Relaxed structures from a DFT study of interstitial N in SrBi2Ta2O9 (Cmc21)

They can include metastable forms and reference structures, such as a clean host or a free molecule. Learned potentials proposed many of the starting structures, and made any amorphous part.

A periodic cell (Bi16NO72Sr8Ta16, charge +5), relaxed in r2SCAN with forces of up to 0.55 eV/Å left:
113
Lattice="0 0 -11.1166 0 11.1055 -5.5583 12.5713 -2.7764 0" pbc="T T T"
O 10.475 8.432 -15.425
O 1.859 8.396 -15.343
O 6.288 8.361 -15.202
O 8.547 4.454 -14.07
Ta 10.404 4.199 -13.967
O 0.022 6.752 -14.032
Ta 1.993 6.958 -13.967
Sr 0.027 9.76 -13.971
Bi 7.452 6.728 -13.869
O 3.942 7.222 -13.667
Bi 5.096 9.633 -13.703
O 10.508 2.763 -12.666
O 10.432 8.29 -12.666
O 1.696 2.744 -12.601
O 2.04 5.526 -12.623
O 10.748 5.549 -12.555
O 6.191 2.625 -12.45
O 6.223 5.39 -12.489
O 6.256 8.17 -12.483
O 1.628 8.33 -12.547
Bi 4.651 6.977 -11.665
O 3.93 3.777 -11.365
O 4.018 9.257 -11.389
O 8.535 1.246 -11.32
Bi 7.534 3.807 -11.263
Sr 12.549 -1.328 -11.164
Ta 10.439 1.414 -11.179
O 12.538 1.617 -11.21
Ta 2.08 4.164 -11.175
O 8.405 6.619 -11.227
Ta 10.673 7.004 -11.189
O 12.537 7.203 -11.189
Ta 2.212 9.692 -11.209
Sr 12.554 4.142 -11.133
Bi 7.495 -1.198 -10.829
Bi 4.862 1.591 -10.756
N 7.495 6.836 -10.368
O 6.788 5.881 -9.965
O 2.202 0.083 -9.901
O 10.393 2.881 -9.881
O 2.144 5.616 -9.858
O 7.317 7.956 -9.854
O 10.382 8.409 -9.902
O 10.789 0.072 -9.793
O 1.701 2.824 -9.81
O 10.709 5.644 -9.794
O 1.795 8.393 -9.802
O 6.288 2.911 -9.713
O 6.226 0.098 -9.599
O 0.031 1.174 -8.477
O 3.959 1.872 -8.539
O 12.55 4.029 -8.505
Ta 10.413 -1.322 -8.397
O 8.576 -0.96 -8.428
Ta 2.046 1.42 -8.403
Sr 12.569 1.454 -8.414
Ta 10.455 4.204 -8.386
Ta 2.144 6.987 -8.393
Sr 0.022 9.715 -8.377
Bi 7.525 1.32 -8.152
O 3.97 7.329 -8.188
O 8.611 4.523 -8.148
Bi 4.891 3.915 -7.918
Bi 4.94 9.467 -7.872
Bi 7.904 6.64 -7.546
O 2.116 -0.054 -7.112
O 10.57 2.725 -7.11
O 2.011 5.521 -7.091
O 10.402 8.266 -7.097
O 10.885 -0.027 -7.008
O 1.712 2.762 -7.023
O 10.876 5.575 -6.99
O 1.661 8.323 -6.998
O 6.294 -0.038 -6.903
O 6.258 2.669 -6.821
O 6.366 8.236 -6.778
O 6.264 5.481 -6.735
O 3.961 3.827 -5.856
O 3.994 9.427 -5.907
O 8.615 1.102 -5.794
Ta 2.117 9.739 -5.651
Ta 10.54 1.42 -5.629
Sr 0.025 1.454 -5.604
Ta 2.091 4.181 -5.631
O 0.01 4.391 -5.626
Sr 0.003 6.943 -5.65
Ta 10.573 6.96 -5.568
O 0.021 9.991 -5.603
Bi 7.78 -0.912 -5.49
O 8.642 6.562 -5.537
Bi 5.064 6.984 -5.449
Bi 4.988 1.424 -5.245
Bi 7.484 4.119 -5.242
O 2.124 0.055 -4.365
O 10.819 0.057 -4.251
O 10.472 2.869 -4.333
O 2.175 5.625 -4.304
O 6.321 0 -4.162
O 1.737 2.838 -4.248
O 10.889 5.612 -4.196
O 6.207 2.787 -4.065
O 6.202 5.569 -4.102
O 8.597 -0.957 -3
O 3.952 1.71 -2.985
O 12.531 -1.604 -2.94
Ta 2.074 1.411 -2.865
Ta 10.448 -1.364 -2.843
Sr 12.537 1.397 -2.809
Bi 4.875 3.881 -2.567
Bi 7.539 1.047 -2.547
O 2.051 -0.053 -1.576
O 10.786 -0.025 -1.448
O 6.253 -0.126 -1.259

A periodic cell (Bi16NO72Sr8Ta16, atomic moments summing to 0.8 μB), relaxed in r2SCAN with forces of up to 0.60 eV/Å left:
113
Lattice="0 0 -11.1166 0 11.1055 -5.5583 12.5713 -2.7764 0" pbc="T T T"
O 10.457 8.412 -15.525
O 1.668 8.352 -15.42
O 6.347 8.434 -15.133
O 12.55 3.924 -14.09
O 8.613 4.561 -14.066
O 3.94 7.332 -14.138
Ta 10.467 4.179 -14.001
Sr 12.562 6.943 -13.988
Ta 2.092 6.956 -14.026
Bi 5.074 9.581 -13.585
Bi 5.055 4.009 -13.539
Bi 7.554 6.78 -13.523
O 10.488 2.674 -12.752
O 10.446 8.224 -12.756
O 2.095 5.48 -12.728
O 1.697 2.716 -12.607
O 10.871 5.485 -12.605
O 1.683 8.274 -12.625
O 6.377 2.714 -12.382
O 6.263 5.496 -12.32
O 6.316 8.265 -12.339
O 8.635 0.999 -11.357
O 3.975 3.8 -11.396
O 3.944 9.359 -11.37
O 8.613 6.531 -11.316
O 12.545 7.159 -11.264
Sr 0.003 1.37 -11.212
Ta 10.476 1.37 -11.232
Ta 2.137 4.155 -11.238
O 0.022 4.365 -11.249
Sr 0.002 6.915 -11.202
Ta 10.47 6.922 -11.225
Ta 2.096 9.69 -11.222
Bi 5.157 1.481 -10.894
Bi 7.617 -1.224 -10.802
Bi 5.046 7.15 -10.78
Bi 7.534 4.365 -10.749
O 10.451 2.852 -9.976
O 10.437 8.413 -9.973
O 1.861 0.003 -9.948
O 2.137 5.614 -9.946
O 10.853 0.04 -9.834
O 1.836 2.806 -9.799
O 10.85 5.594 -9.835
O 1.701 8.355 -9.849
O 6.381 0.088 -9.644
O 6.303 8.45 -9.567
O 6.243 2.847 -9.548
O 6.267 5.66 -9.534
N 3.974 1.025 -8.799
O 8.596 4.537 -8.556
O 12.544 -1.617 -8.52
O 8.604 -1.016 -8.539
O 12.563 3.923 -8.518
Ta 10.45 4.174 -8.451
O 3.957 7.335 -8.538
Ta 10.442 -1.368 -8.435
Ta 1.977 1.388 -8.409
Sr 12.553 1.41 -8.435
Sr 12.565 6.934 -8.434
Ta 2.111 6.95 -8.443
Bi 7.567 1.267 -7.992
Bi 5.114 4.128 -7.97
Bi 7.588 6.817 -7.957
Bi 5.055 9.556 -8.002
O 3.911 1.91 -7.802
O 10.43 2.662 -7.214
O 2.106 5.473 -7.172
O 10.402 8.236 -7.208
O 1.996 -0.074 -7.134
O 10.819 5.467 -7.055
O 1.708 8.274 -7.066
O 10.855 -0.07 -7.045
O 1.544 2.768 -7.019
O 6.264 -0.034 -6.83
O 6.37 2.773 -6.769
O 6.306 5.516 -6.762
O 6.315 8.27 -6.789
O 8.607 1.003 -5.779
O 8.605 6.593 -5.797
O 12.51 7.143 -5.827
Ta 10.468 1.39 -5.665
O 12.521 1.678 -5.697
O 3.939 3.813 -5.743
Ta 2.087 4.14 -5.678
Sr 12.56 4.17 -5.656
Ta 10.475 6.939 -5.673
O 3.949 9.401 -5.714
Ta 2.088 9.713 -5.667
Sr 12.547 -1.415 -5.618
Bi 7.549 -1.17 -5.227
Bi 5.057 1.631 -5.222
Bi 7.584 4.371 -5.177
Bi 5.045 7.149 -5.177
O 2.112 0.047 -4.372
O 10.382 2.875 -4.41
O 2.08 5.609 -4.378
O 10.86 0.061 -4.276
O 1.684 2.811 -4.279
O 10.842 5.608 -4.278
O 6.277 0.111 -4.023
O 6.343 2.889 -4.001
O 6.282 5.667 -3.993
O 12.557 -1.644 -2.959
O 8.617 -0.991 -3.015
O 3.954 1.785 -2.99
Ta 10.469 -1.374 -2.894
Ta 2.111 1.402 -2.891
Sr 0.011 4.175 -2.87
Bi 7.591 1.225 -2.488
O 2.11 -0.069 -1.607
O 10.877 -0.069 -1.498
O 6.331 -0.084 -1.27

A periodic cell (Bi16NO72Sr8Ta16, atomic moments summing to 0.8 μB), relaxed in r2SCAN with forces of up to 0.45 eV/Å left:
113
Lattice="0 0 -11.1166 0 11.1055 -5.5583 12.5713 -2.7764 0" pbc="T T T"
O 10.419 8.429 -15.535
O 1.607 8.384 -15.44
O 6.367 8.493 -15.18
N 3.912 7.586 -14.301
O 12.54 3.936 -14.164
O 8.6 4.548 -14.09
Ta 10.445 4.193 -14.016
Ta 1.974 6.926 -14.004
Sr 12.554 6.977 -14.001
Bi 5.115 9.656 -13.594
Bi 5.052 4.044 -13.544
Bi 7.568 6.793 -13.548
O 3.93 6.595 -13.369
O 10.489 2.687 -12.766
O 10.445 8.221 -12.772
O 1.762 5.437 -12.68
O 1.669 2.712 -12.614
O 10.885 5.481 -12.619
O 1.663 8.273 -12.632
O 6.29 8.249 -12.395
O 6.304 2.708 -12.335
O 6.32 5.468 -12.333
O 8.589 1.05 -11.364
O 3.927 3.865 -11.405
O 3.944 9.341 -11.384
O 8.625 6.56 -11.343
O 12.561 7.19 -11.301
Sr 12.55 -1.375 -11.189
Ta 10.457 1.398 -11.22
O 12.497 1.566 -11.166
Sr 12.559 4.13 -11.188
Ta 2.075 4.159 -11.239
Ta 10.478 6.938 -11.234
Ta 2.104 9.71 -11.243
Bi 7.605 -1.161 -10.787
Bi 5.057 1.579 -10.774
Bi 7.575 4.355 -10.767
Bi 5.059 7.141 -10.805
O 2.106 0.064 -9.952
O 10.385 2.892 -9.983
O 10.437 8.424 -9.986
O 2.111 5.613 -9.934
O 1.702 8.367 -9.862
O 10.77 0.054 -9.828
O 1.716 2.811 -9.847
O 10.864 5.617 -9.84
O 6.313 0.142 -9.575
O 6.294 2.903 -9.572
O 6.29 5.657 -9.573
O 6.305 8.455 -9.589
O 12.549 -1.606 -8.538
O 8.589 -0.993 -8.501
Ta 2.107 1.407 -8.461
O 3.957 1.763 -8.53
O 12.547 3.914 -8.538
Ta 10.47 4.19 -8.451
O 8.615 4.585 -8.525
Ta 2.113 6.965 -8.455
O 3.95 7.339 -8.521
Ta 10.441 -1.365 -8.443
Sr 12.565 1.383 -8.442
Sr 0.001 9.739 -8.438
Bi 7.596 1.269 -7.96
Bi 5.051 4.014 -8.002
Bi 7.595 6.769 -8.027
Bi 5.051 9.586 -8.029
O 2.084 -0.073 -7.184
O 10.444 2.68 -7.211
O 2.097 5.496 -7.157
O 10.418 8.237 -7.22
O 1.694 2.733 -7.066
O 10.868 5.498 -7.058
O 1.664 8.29 -7.084
O 10.866 -0.062 -7.049
O 6.307 -0.033 -6.775
O 6.32 2.73 -6.788
O 6.284 5.506 -6.807
O 6.352 8.299 -6.834
O 8.615 1.025 -5.782
O 3.951 3.786 -5.781
O 8.608 6.572 -5.807
O 12.537 7.22 -5.764
O 3.934 9.324 -5.792
Sr 0.002 1.383 -5.654
Ta 10.475 1.391 -5.674
O 12.56 1.643 -5.725
Ta 2.108 4.152 -5.675
Sr 12.554 4.165 -5.679
Ta 10.462 6.951 -5.678
Ta 2.085 9.692 -5.67
Bi 5.118 7.192 -5.309
Bi 7.578 -1.178 -5.178
Bi 5.037 1.609 -5.201
Bi 7.535 4.381 -5.205
O 2.111 0.063 -4.396
O 10.421 2.873 -4.42
O 2.145 5.599 -4.356
O 10.848 0.059 -4.292
O 1.691 2.819 -4.294
O 10.828 5.623 -4.286
O 6.269 0.109 -4
O 6.317 2.887 -4.011
O 6.274 5.696 -4.008
O 12.548 -1.621 -2.98
O 8.608 -0.983 -3.013
O 3.942 1.779 -2.996
Ta 10.463 -1.369 -2.895
Ta 2.1 1.402 -2.89
Sr 12.537 1.375 -2.879
Bi 7.548 1.254 -2.42
O 2.101 -0.076 -1.627
O 10.843 -0.06 -1.498
O 6.264 -0.056 -1.22

A periodic cell (Bi16NO72Sr8Ta16, charge +5), relaxed in HSE06 with forces of up to 0.41 eV/Å left:
113
Lattice="0 0 -11.1166 0 11.1055 -5.5583 12.5713 -2.7764 0" pbc="T T T"
O 10.489 8.377 -15.482
O 1.702 8.351 -15.433
O 6.197 8.56 -15.081
O 12.558 3.917 -14.114
O 3.928 7.355 -14.092
Ta 10.592 4.168 -14.043
Ta 2.098 6.966 -13.987
Sr 0.005 9.759 -14.012
O 8.639 4.474 -13.906
Bi 7.413 7.029 -13.753
Bi 4.934 3.992 -13.458
Bi 4.932 9.641 -13.492
O 10.485 2.73 -12.702
O 2.061 5.512 -12.706
O 10.527 8.268 -12.709
O 1.661 2.736 -12.636
O 10.932 5.49 -12.627
O 1.645 8.288 -12.644
O 6.369 5.456 -12.539
O 6.175 8.235 -12.409
O 6.273 2.681 -12.324
Bi 8.044 4.37 -11.888
O 8.657 0.946 -11.452
O 8.66 6.495 -11.544
O 3.917 3.794 -11.401
O 12.544 1.607 -11.265
O 3.899 9.172 -11.321
Sr 0.01 1.377 -11.192
Ta 10.502 1.363 -11.227
Ta 2.097 4.146 -11.214
Sr 0.019 6.901 -11.249
Ta 10.467 6.929 -11.247
Ta 2.007 9.707 -11.209
O 0 9.922 -11.218
Bi 5.045 1.332 -11.097
Bi 4.928 7.317 -10.85
Bi 7.622 -1.072 -10.642
O 2.059 0.035 -9.912
O 10.842 0.02 -9.858
O 1.73 2.793 -9.853
O 10.377 2.814 -9.923
O 2.082 5.602 -9.917
O 10.387 8.358 -9.949
O 10.733 5.535 -9.846
O 1.669 8.317 -9.843
O 6.327 0.331 -9.663
O 6.251 8.39 -9.589
O 6.909 5.244 -9.518
O 7.024 3.131 -9.413
N 7.444 4.227 -9.081
O 8.617 -1.023 -8.561
O 12.556 -1.589 -8.499
O 12.514 3.89 -8.494
Sr 0.026 4.094 -8.45
Ta 10.671 4.11 -8.452
O 3.976 7.337 -8.54
Ta 10.513 -1.374 -8.433
Ta 2.129 1.407 -8.433
O 3.948 1.811 -8.444
Ta 2.177 6.958 -8.447
Sr 12.551 6.955 -8.431
O 8.403 4.332 -8.287
Bi 4.973 9.539 -7.968
Bi 7.605 1.12 -7.763
Bi 4.744 3.887 -7.71
Bi 7.573 6.995 -7.64
O 10.441 2.689 -7.155
O 2.112 5.487 -7.172
O 10.447 8.256 -7.181
O 2.107 -0.091 -7.138
O 10.84 -0.032 -7.066
O 1.691 2.73 -7.07
O 10.751 5.481 -7.09
O 1.689 8.273 -7.088
O 6.241 5.493 -6.805
O 6.266 -0.16 -6.748
O 6.243 2.698 -6.739
O 6.239 8.334 -6.724
O 3.897 3.792 -5.8
O 12.52 7.129 -5.75
O 3.921 9.473 -5.824
Sr 12.557 -1.405 -5.674
O 8.612 0.985 -5.7
Ta 10.46 1.368 -5.653
O 0.004 4.41 -5.746
O 8.582 6.723 -5.741
Ta 10.49 6.959 -5.664
Ta 2.061 9.712 -5.667
Ta 1.981 4.173 -5.641
Sr 0.009 6.956 -5.648
Bi 7.369 4.349 -5.232
Bi 7.563 -1.268 -5.102
Bi 5.007 1.526 -5.057
Bi 4.92 7.212 -5.131
O 2.138 0.02 -4.359
O 10.469 2.815 -4.372
O 2.098 5.605 -4.366
O 10.884 0.028 -4.307
O 1.703 2.8 -4.295
O 10.792 5.575 -4.307
O 6.248 5.802 -4.086
O 6.3 0.07 -3.989
O 6.204 2.94 -3.999
O 12.541 -1.65 -3.014
O 8.619 -0.968 -2.99
Ta 10.512 -1.378 -2.896
Ta 2.063 1.401 -2.872
O 3.929 1.724 -2.904
Sr 12.568 1.382 -2.849
Bi 7.636 1.103 -2.466
O 2.005 -0.049 -1.587
O 10.895 -0.061 -1.53
O 6.214 -0.027 -1.257

A periodic cell (Bi16NO72Sr8Ta16, charge +4, net moment 1 μB), relaxed in HSE06 with forces of up to 0.23 eV/Å left:
113
Lattice="0 0 -11.1166 0 11.1055 -5.5583 12.5713 -2.7764 0" pbc="T T T"
O 10.496 8.374 -15.496
O 1.696 8.341 -15.438
O 6.214 8.557 -15.08
O 12.558 3.909 -14.113
O 3.926 7.346 -14.087
Ta 10.589 4.168 -14.043
Ta 2.101 6.962 -13.993
Sr 0.008 9.756 -14.021
O 8.648 4.492 -13.887
Bi 7.441 7.017 -13.725
Bi 4.957 4.014 -13.452
Bi 4.961 9.641 -13.492
O 10.481 2.72 -12.712
O 2.064 5.508 -12.705
O 10.52 8.264 -12.72
O 1.654 2.735 -12.639
O 10.944 5.491 -12.631
O 1.643 8.289 -12.649
O 6.388 5.463 -12.501
O 6.197 8.241 -12.4
O 6.299 2.712 -12.297
Bi 8.054 4.36 -11.818
O 8.668 6.495 -11.541
O 8.662 0.931 -11.444
O 3.915 3.794 -11.389
O 12.543 1.61 -11.279
Ta 10.482 6.93 -11.253
O 3.904 9.161 -11.319
Sr 0.011 1.363 -11.197
Ta 10.511 1.359 -11.236
Ta 2.091 4.141 -11.223
Sr 0.011 6.902 -11.237
Ta 2.026 9.703 -11.219
O 0.005 9.936 -11.229
Bi 5.088 1.393 -11.03
Bi 4.969 7.3 -10.828
Bi 7.636 -1.083 -10.627
O 10.391 8.36 -9.955
O 2.059 0.023 -9.917
O 10.863 0.019 -9.864
O 1.722 2.786 -9.862
O 10.377 2.807 -9.942
O 10.74 5.543 -9.861
O 2.054 5.59 -9.915
O 1.66 8.317 -9.852
O 6.352 0.325 -9.636
O 6.274 8.393 -9.582
O 6.741 5.347 -9.429
O 6.742 3.161 -9.255
N 7.431 4.263 -9.242
O 8.635 -1.039 -8.594
O 3.954 7.314 -8.551
O 12.564 -1.603 -8.499
O 3.963 1.794 -8.502
O 12.471 3.899 -8.502
Ta 10.591 4.116 -8.461
Ta 2.151 6.956 -8.457
Ta 10.521 -1.375 -8.441
Ta 2.147 1.409 -8.446
Sr 0.028 4.114 -8.446
O 8.413 4.348 -8.353
Sr 12.542 6.936 -8.436
Bi 4.984 9.53 -7.942
Bi 7.576 1.22 -7.783
Bi 4.857 3.929 -7.742
Bi 7.565 6.917 -7.706
O 10.419 2.681 -7.163
O 2.078 5.496 -7.166
O 10.444 8.252 -7.186
O 2.128 -0.088 -7.14
O 10.844 -0.04 -7.072
O 1.705 2.727 -7.079
O 10.735 5.481 -7.094
O 1.677 8.272 -7.098
O 6.276 -0.141 -6.769
O 6.247 2.673 -6.665
O 6.236 5.469 -6.738
O 6.235 8.281 -6.748
O 3.906 3.802 -5.795
O 12.524 7.12 -5.761
O 3.914 9.431 -5.832
Sr 12.569 -1.397 -5.681
O 8.618 0.984 -5.701
Ta 10.467 1.365 -5.66
Ta 2.018 4.166 -5.653
O -0.001 4.397 -5.748
O 8.583 6.68 -5.744
Sr 0.002 6.941 -5.671
Ta 10.471 6.95 -5.673
Ta 2.056 9.703 -5.673
Bi 7.402 4.352 -5.188
Bi 7.56 -1.224 -5.134
Bi 4.956 7.201 -5.129
Bi 4.998 1.561 -5.043
O 2.15 0.016 -4.362
O 10.465 2.818 -4.378
O 2.095 5.595 -4.363
O 10.884 0.021 -4.31
O 1.703 2.79 -4.305
O 10.8 5.572 -4.309
O 6.302 0.087 -3.996
O 6.203 2.954 -3.965
O 6.266 5.793 -4.045
O 12.544 -1.662 -3.015
O 8.627 -0.953 -2.989
Ta 10.512 -1.381 -2.901
Ta 2.066 1.397 -2.877
O 3.923 1.746 -2.896
Sr 0.003 4.157 -2.87
Bi 7.638 1.095 -2.455
O 2.015 -0.051 -1.589
O 10.905 -0.068 -1.535
O 6.207 -0.018 -1.247

A periodic cell (Bi16NO72Sr8Ta16, charge +3), relaxed in HSE06 with forces of up to 0.27 eV/Å left:
113
Lattice="0 0 -11.1166 0 11.1055 -5.5583 12.5713 -2.7764 0" pbc="T T T"
O 10.46 8.391 -15.529
O 1.725 8.381 -15.426
O 6.216 8.532 -14.953
O 12.554 3.946 -14.105
O 3.931 7.274 -14.08
Ta 10.535 4.181 -13.98
O 8.645 4.607 -14.021
Ta 2.082 6.953 -13.993
Sr 12.56 6.969 -13.975
Bi 5.026 3.947 -13.552
Bi 4.949 9.936 -13.629
Bi 7.711 6.493 -13.49
O 10.461 2.714 -12.731
O 2.065 5.497 -12.731
O 10.412 8.266 -12.74
O 1.729 2.729 -12.641
O 10.915 5.523 -12.646
O 1.678 8.29 -12.634
O 6.267 5.423 -12.359
O 6.217 2.682 -12.301
O 6.552 8.4 -11.939
O 3.941 9.537 -11.509
O 8.671 6.413 -11.375
O 8.612 0.994 -11.29
O 12.565 1.623 -11.313
O 12.525 7.188 -11.279
Ta 2.127 9.698 -11.253
Sr 12.533 -1.411 -11.222
Ta 10.451 1.376 -11.216
O 3.924 3.969 -11.212
Ta 1.975 4.101 -11.247
Sr 0.007 6.946 -11.198
Ta 10.499 6.95 -11.222
N 6.124 7.984 -10.864
Bi 4.998 1.594 -10.72
Bi 7.514 4.318 -10.682
Bi 4.462 6.251 -10.726
Bi 7.565 -1.243 -10.584
O 10.477 2.845 -9.951
O 2.049 5.603 -9.98
O 2.038 0.068 -9.948
O 10.884 0.053 -9.871
O 1.685 2.793 -9.859
O 10.88 5.596 -9.853
O 1.76 8.383 -9.872
O 10.411 8.402 -9.948
O 6.545 8.505 -9.84
O 6.243 0.131 -9.57
O 6.099 5.486 -9.582
O 6.276 2.79 -9.485
O 3.935 7.068 -8.728
O 8.639 -0.971 -8.641
O 8.615 4.527 -8.557
O 0.028 6.735 -8.55
O 12.521 -1.608 -8.528
O 3.923 1.603 -8.496
Ta 10.469 4.214 -8.472
Sr 0.015 9.741 -8.476
Ta 10.489 -1.364 -8.446
Ta 2.052 1.409 -8.42
Sr 12.554 1.422 -8.439
Ta 2.052 6.949 -8.435
Bi 7.53 1.356 -8.052
Bi 4.991 3.954 -7.855
Bi 7.521 6.72 -7.788
Bi 4.966 9.565 -7.691
O 1.973 -0.06 -7.189
O 10.533 2.746 -7.194
O 2.06 5.485 -7.165
O 10.485 8.289 -7.176
O 10.819 -0.029 -7.076
O 1.685 2.755 -7.077
O 10.875 5.528 -7.095
O 1.782 8.295 -7.09
O 6.353 -0.067 -6.891
O 6.288 5.356 -6.752
O 6.261 8.199 -6.76
O 6.308 2.673 -6.731
O 8.618 6.6 -5.877
O 8.635 1.231 -5.79
O 3.936 3.809 -5.758
O 3.944 9.491 -5.802
O 0.002 9.932 -5.777
Sr 12.559 -1.393 -5.661
Ta 10.557 1.463 -5.68
O 12.555 1.643 -5.727
Ta 2.108 4.169 -5.658
Ta 10.482 6.933 -5.679
Sr 0.007 6.964 -5.666
Ta 2.032 9.744 -5.655
Bi 7.956 -0.769 -5.216
Bi 7.492 4.227 -5.211
Bi 5.048 1.487 -5.118
Bi 5.026 7.112 -4.914
O 2.075 0.076 -4.408
O 10.473 2.881 -4.386
O 2.089 5.628 -4.39
O 10.813 0.054 -4.343
O 1.69 2.833 -4.3
O 10.839 5.614 -4.312
O 6.431 0.185 -4.079
O 6.246 2.906 -3.99
O 6.32 5.622 -3.996
O 12.549 -1.583 -2.996
O 8.658 -0.906 -3.002
O 3.943 1.724 -3.025
Ta 10.502 -1.361 -2.879
Ta 2.09 1.381 -2.938
Sr 12.556 1.395 -2.896
Bi 7.539 1.198 -2.294
O 2.057 -0.053 -1.634
O 10.875 -0.019 -1.519
O 6.215 -0.069 -1.198

A periodic cell (Bi16NO72Sr8Ta16, charge +2, net moment 1 μB), relaxed in HSE06 with forces of up to 0.55 eV/Å left:
113
Lattice="0 0 -11.1166 0 11.1055 -5.5583 12.5713 -2.7764 0" pbc="T T T"
O 10.446 8.363 -15.475
O 1.627 8.331 -15.403
O 6.216 8.467 -15.185
O 8.621 4.486 -14.122
O 3.91 7.483 -14.109
Ta 10.458 4.173 -13.988
O 0.047 6.684 -14.01
Ta 2.022 6.94 -13.97
Sr 12.562 6.955 -13.973
Bi 4.9 9.369 -13.602
Bi 7.51 6.813 -13.466
Bi 4.933 4.042 -13.406
O 10.444 2.729 -12.677
O 2.168 5.485 -12.702
O 10.389 8.272 -12.704
O 1.579 2.738 -12.588
O 10.874 5.51 -12.628
O 1.694 8.294 -12.608
O 6.223 2.667 -12.378
O 6.244 8.271 -12.406
O 6.287 5.46 -12.331
O 12.565 1.664 -11.314
O 3.889 3.744 -11.317
O 8.622 6.545 -11.326
O 12.554 7.186 -11.299
O 3.915 9.329 -11.335
Sr 12.531 -1.439 -11.17
Ta 10.507 1.373 -11.224
Ta 2.031 4.148 -11.192
Sr 12.552 4.168 -11.184
Ta 10.48 6.921 -11.212
Ta 2.076 9.714 -11.197
O 8.647 1.044 -11.069
Bi 7.483 -1.325 -10.919
Bi 4.971 1.582 -10.809
Bi 7.56 4.423 -10.775
Bi 5.004 7.196 -10.661
O 2.011 0.015 -9.881
O 10.499 2.8 -9.876
O 2.058 5.584 -9.907
O 10.479 8.365 -9.921
O 10.942 0.044 -9.833
O 6.377 0.137 -9.767
O 1.64 2.794 -9.84
O 10.87 5.573 -9.847
O 1.674 8.356 -9.842
O 6.262 2.885 -9.681
O 6.264 5.628 -9.541
O 6.286 8.466 -9.538
Bi 7.95 1.193 -8.8
O 8.66 -0.918 -8.693
O 3.914 1.771 -8.623
O 8.64 4.546 -8.577
O 3.92 7.295 -8.6
O 0.001 6.697 -8.467
O 12.511 -1.627 -8.447
Ta 10.504 -1.392 -8.436
Ta 2.105 1.406 -8.432
Sr 12.556 1.393 -8.382
Ta 10.475 4.16 -8.415
Ta 2.067 6.948 -8.425
Sr 12.551 6.919 -8.411
Bi 5.058 4.014 -8.087
Bi 5.026 9.522 -7.997
Bi 7.565 6.671 -7.912
O 2.099 -0.04 -7.117
O 6.58 2.586 -7.081
O 1.694 2.724 -7.071
O 10.448 2.719 -7.091
O 2.155 5.488 -7.139
O 10.857 5.507 -7.066
O 1.702 8.277 -7.053
O 10.39 8.269 -7.138
O 10.775 -0.023 -7.034
O 6.575 0.394 -7.038
O 6.286 5.352 -6.813
O 6.236 8.179 -6.779
N 6.094 1.496 -6.551
O 3.958 3.664 -5.828
O 8.619 6.463 -5.762
Sr 0.013 1.386 -5.653
Sr 12.54 4.13 -5.652
Ta 2.095 4.152 -5.652
O 0.079 4.373 -5.708
O 12.509 7.148 -5.734
O 3.9 9.32 -5.688
Ta 10.44 1.353 -5.602
Ta 10.477 6.908 -5.648
Ta 2.069 9.672 -5.624
O 8.667 1.008 -5.344
Bi 4.967 7.127 -5.193
Bi 7.595 -1.075 -5.075
Bi 7.506 4.395 -5.08
Bi 4.569 1.619 -4.879
O 2.099 0.036 -4.304
O 10.971 0.003 -4.268
O 1.774 2.775 -4.268
O 10.6 2.823 -4.321
O 2.195 5.596 -4.349
O 10.867 5.567 -4.269
O 6.16 0.106 -4.02
O 6.107 2.854 -3.964
O 6.263 5.715 -3.989
O 8.63 -1.028 -3.136
O 12.533 -1.657 -2.903
Ta 10.476 -1.393 -2.887
Sr 12.554 1.396 -2.88
Ta 1.996 1.382 -2.784
O 3.855 1.774 -2.691
Bi 7.371 1.323 -2.571
O 2.023 -0.077 -1.531
O 10.797 -0.047 -1.496
O 6.326 -0.16 -1.344
